Simulation summary

Crystal & Space group & System & Method & Remark & Result & experiment \\
\hline
MgCdPI & P3m1, No. 156 & -1% biaxial strain in the (0001) plane & PET-OMAD-S+D3(BJ) (machine-learned potential) & - & average volume per atom 28.4 Å^3/atom & - \\
PX-phase PbTiO$_{3}$ & - & +1% uniaxial strain along [001] & PET-MAD-S 1.6 (machine-learned potential) & - & elastic strain energy 0.740 meV atom⁻¹; uniaxial stress (tension positive) 1.579 GPa & - \\
MgZnSe$_{2}$ & P6$_{3}$mc, No. 186 & +2.4% biaxial strain in the (0001) plane & LDA & - & lattice strain Δd/d$_{0}$ of the (0001) planes -1.858 % & - \\
LuTaO$_{4}$ & P2/c, No. 13 & +0.75% uniaxial strain along [100] & PBE & doubtful & average electron effective mass 1.70 m_e & - \\
RbPb$_{2}$I$_{5}$ & I4/mcm, No. 140 & at 4 GPa & PBEsol & - & average electron effective mass 0.34 m_e & - \\
In$_{3}$As$_{2}$Sb & Pm, No. 6 & - & PBE+D3(BJ) & doubtful: it includes the strain energy of another functional's geometry & formation energy per atom -0.11 eV/atom & - \\
MnVO$_{4}$ & Cmcm, No. 63 & +3% uniaxial strain along [100] & LDA & - & first-shell Mn bond distance (max.) 1.914 Å; average lateral strain -1.307 % & - \\
2H-SiC & P63mc & +1.2% biaxial strain in the (10-10) plane & MEAM (force field) & without LO-TO splitting & highest phonon wavenumber at q = 0 (without LO–TO splitting) 1214 cm-1 & unstrained SiC (3C (zinc blende), F-43m): highest zone-centre phonon = 797.5 cm⁻¹ (292 K, FTIR reflectance) \\
GaAl$_{5}$Sb$_{6}$ & P3m1, No. 156 & - & LDA & - & average volume per atom 28.3 Å^3/atom & - \\
TiWRuAg & P4mm & - & PBE & - & volumetric mass density 11.26 g/cm^3; mean nearest-neighbour distance 2.692 Å; length of lattice vector a 3.106 Å; c-axis lattice parameter 6.737 Å; Ag-site bond length averaged over the 14 nearest neighbours 3.000 Å & - \\
Sn$_{2}$Pt$_{2}$S$_{7}$Se & P3m1, No. 156 & - & PET-OMAD-S+D3(BJ) (machine-learned potential) & doubtful: it relaxed to a cell whose proportions differ from the given one's by over 8% & elastic modulus C$_{44}$ 29.46 GPa; polycrystalline Poisson's ratio ν (Hill average) 0.285 & - \\
Sr3HfTi2O9 & P4/mmm & +1.6% biaxial strain in the (110) plane & r2SCAN & - & lattice strain Δd/d$_{0}$ of the (110) planes -1.010 % & - \\
trigonal Se & P3221 & - & PBE+D3(BJ) & - & length of lattice vector a 4.060 Å; c-axis lattice parameter 5.136 Å; volumetric mass density 5.366 g/cm^3; mean nearest-neighbour distance 2.444 Å; closest interatomic contact involving selenium 2.444 Å & a = 4.366, c = 4.959 Å (hexagonal (hP3)), density = 4.81 g/cm³ (hexagonal chains, 298 K) \\
Ru$_{4}$HgPb & P-6m2, No. 187 & - & PBEsol & doubtful & net spin moment 0.36 μ_B/atom & - \\
SmLa & P4/mmm, No. 123 & - & PBEsol & - & mean density of states in a window of roughly ±0.2 eV centred on E$_{F}$ 4.553 states/eV per atom; ⟨v$_{F}$⟩ 1.247 10⁵ m/s; degree of spin polarisation around E$_{F}$ 71.21 %; largest local spin magnetic moment μ$_{spin}$ 5.566 Bohr magnetons & - \\
ZnV2O6 & C2/m & +0.8% biaxial strain in the (100) plane & SevenNet-0 (machine-learned potential) & - & average volume per atom 13.7 Å^3/atom & unstrained ZnV2O6 (C2): volume = 11.07 Å³/atom (diffraction) \\
WMoN2 & Imm2 & +2.4% uniaxial strain along [010] & PBE & - & first-shell N bond distance (max.) 2.265 Å; average lateral strain -0.677 % & - \\
W$_{3}$Mo$_{2}$ & C2/m, No. 12 & - & EAM (force field) & - & average volume per atom 15.9 Å^3/atom & - \\
GaAl5P6 & P3m1 & - & PBEsol & - & calculated lowest direct bandgap 1.887 eV & - \\
Bi4TeSe5 & - & sheet & r2SCAN & doubtful: it includes the strain energy of another functional's geometry & formation energy per atom -0.40 eV/atom & - \\
La2CH2 & I-4m2 & - & mBJ & - & harmonic mean of the directional hole effective masses 0.775 m_e & - \\
In$_{2}$AlPAs$_{2}$ & Imm2, No. 44 & - & HSE06@PBE & - & calculated lowest direct bandgap 1.256 eV & - \\
TiSi5C6 & R3 & - & GFN1-xTB (tight binding) & - & average volume per atom 11.4 Å^3/atom & - \\
NiSi2 & Fm-3m & - & PBE & - & mean density of states in a window of roughly ±0.2 eV centred on E$_{F}$ 0.303 states/eV per atom; ⟨v$_{F}$⟩ 6.962 10⁵ m/s & - \\
Hf$_{2}$ZrV$_{2}$S$_{10}$ & R3m, No. 160 & - & PBEsol & - & volumetric mass density 5.375 g/cm^3; mean nearest-neighbour distance 2.543 Å; length of lattice vector a 4.120 Å; c-axis lattice parameter 54.88 Å; mean first-shell distance ⟨R⟩ for the S site 2.813 Å & - \\
GaAlSb$_{2}$ & P3m1, No. 156 & - & PBE & - & average volume per atom 30.1 Å^3/atom & - \\
HfSnSi$_{2}$O$_{8}$ & I-4m2, No. 119 & - & PBE & - & elastic modulus C$_{13}$ 138.3 GPa; elastic modulus C$_{33}$ 436.1 GPa; elastic modulus C$_{44}$ 92.13 GPa & - \\
3C-GeC & - & +1.2% uniaxial strain along [111] & r2SCAN & without LO-TO splitting & highest phonon wavenumber at q = 0 (without LO–TO splitting) 670 cm-1 & - \\
Mg2CuZnO4 & P4mm & - & SevenNet-l3i5 (machine-learned potential) & - & formation energy per atom -1.77 eV/atom & - \\
Hg$_{3}$Bi$_{2}$ & Pn-3m, No. 224 & - & r2SCAN & doubtful & mean density of states in a window of roughly ±0.2 eV centred on E$_{F}$ 0.509 states/eV per atom & - \\
Lu$_{2}$CaS$_{4}$ & Fd-3m, No. 227 & - & PET-OMAD-S+D3(BJ) (machine-learned potential) & - & formation energy per atom -2.01 eV/atom & - \\
HfZrO$_{4}$ & I4$_{1}$/a, No. 88 & +1% uniaxial strain along [001] & r2SCAN & - & harmonic mean of the directional hole effective masses 1.298 m_e; elastic strain energy 0.865 meV atom⁻¹; uniaxial stress (tension positive) 2.923 GPa & - \\